{"compound": "cubic Co-Ta compound CoTa2", "space_group": "Fm-3m, #225", "system": "on the lattice of CoCu2", "method": "DFT-PBEsol", "remark": "without LO-TO splitting", "highest optical phonon frequency at Γ [1/cm]": 319}
{"compound": "hexagonal zirconium cobalt germanide ZrCo6Ge6", "space_group": "P6/mmm, #191", "system": "-0.8% biaxial strain in the (11-20) plane", "method": "WC", "average volume per atom [Å^3/atom]": 12.8, "experiment": "unstrained ZrCo6Ge6 (P6/mmm): volume = 13.32 Å³/atom (diffraction)"}
{"compound": "Sc2HfO5", "space_group": "Cmc21", "system": "-3.6% uniaxial strain along [100]", "method": "MACE-MPA-0 (machine-learned potential)", "strain energy [meV per atom]": 9.875, "uniaxial stress (+ tensile, − compressive) [GPa]": -6.253}
{"compound": "orthorhombic O8Si2SnTi", "space_group": "Immm, #71", "system": "on the lattice of SnGeSi2O8", "method": "mBJ", "directionally averaged hole effective mass (harmonic mean) [m_0]": 1.786}
{"compound": "SeSnTe", "system": "two-dimensional crystal", "method": "DFT-PBE", "DOS near E_F (about ±0.2 eV) [states/eV per atom]": 0.590}
{"compound": "S2Se2SnZr", "system": "two-dimensional crystal, +1% biaxial strain in its plane", "method": "DFT-PBEsol", "work function φ [eV]": 6.20}
{"compound": "monoclinic AlB2N3", "space_group": "Cm, #8", "method": "DFT (LDA)", "average electron effective mass [m_0]": 0.86}
{"compound": "t-O2Zr", "system": "-1.2% biaxial strain in the (001) plane", "method": "DFT-HSE06", "calculated smallest direct gap [eV]": 5.913, "experiment": "O2Zr (tetragonal, P42/nmc): smallest direct gap = 5.87 eV (film, nanostructure, 5 nm layers in Al2O3 nanolaminate, Al2O3 absorption subtracted, optical transmission and reflection)"}
{"compound": "Ge7C", "space_group": "P-43m", "method": "SevenNet-l3i5 (machine-learned potential)", "VRH shear modulus G [GPa]": 19.65, "polycrystalline Young's modulus (Hill) [GPa]": 53.29, "elastic constant C11 [GPa]": 81.91, "elastic constant C12 [GPa]": 51.74, "elastic constant C44 [GPa]": 23.44}
{"compound": "monoclinic ordered Ge2.5Sn0.5N4", "space_group": "Pm, #6", "method": "DFT-PBE", "average electron effective mass [m_0]": 0.20}
{"compound": "cubic Ag2Br6Se", "space_group": "Fm-3m, #225", "method": "PET-OMAD-S (machine-learned potential)", "lowest zone-center optical phonon frequency (negative if imaginary) [1/cm]": -88.21}
{"compound": "monoclinic O2Si", "space_group": "C2/c, #15", "system": "+1.5% uniaxial strain along [001]", "method": "BKS (force field)", "remark": "doubtful: it relaxed to a cell whose proportions differ from the given one's by over 8%", "average volume per atom [Å^3/atom]": 13.4, "experiment": "unstrained O2Si (C2/c): volume = 17.22 Å³/atom (diffraction)"}